Calculated properties

1. In4B2As5P in P1: DFT (PBEsol) heat of formation 0.0 eV atom⁻¹
2. WSTe in Cm, isolated sheet, 1L: PBE+D3(BJ) (remark: doubtful) electron affinity (EA) 3.7 eV
3. TiSiC2 in P3m1, V_Ti^× (site 3 of 3), cell size N_atoms = 36: DFT (PBEsol) (remark: doubtful: the moment doesn't fit the electron count, so bands are partly filled on this k-mesh) net μ_spin per cell 1.286 μB, highest spin moment of any atom 0.189 μB
4. RbNaTiO3 in C2/c: r2SCAN meta-GGA (remark: doubtful: it includes the strain energy of another functional's geometry) heat of formation -2.7 eV atom⁻¹
5. (10-10) w-BN surface in P63mc, 4.4-Å-thick slab: HSE06@PBE ionization potential 6.5 eV
6. Mg2Sn in P-62m: DFT-LDA mean atomic volume 22 Å³ per atom [measured: Mg2Sn (Fm-3m): volume = 25.80 Å³/atom (diffraction)]
7. Mn3Co3AsSbP in P-6: DFT (PBE) mean atomic volume 13 Å³ per atom
8. InAl2As3 in P3m1, Sn_Al (site 1 of 2), -1% equibiaxial strain in (0001) ∥ cubic {111}, replacing 1 in every 8: DFT (PBEsol) cell parameter a 4.069 Å, unit-cell parameter c 10.25 Å, average nearest-neighbor distance at the 4-coordinate dopant site 2.642 Å, change in cell volume per atom 1.326 %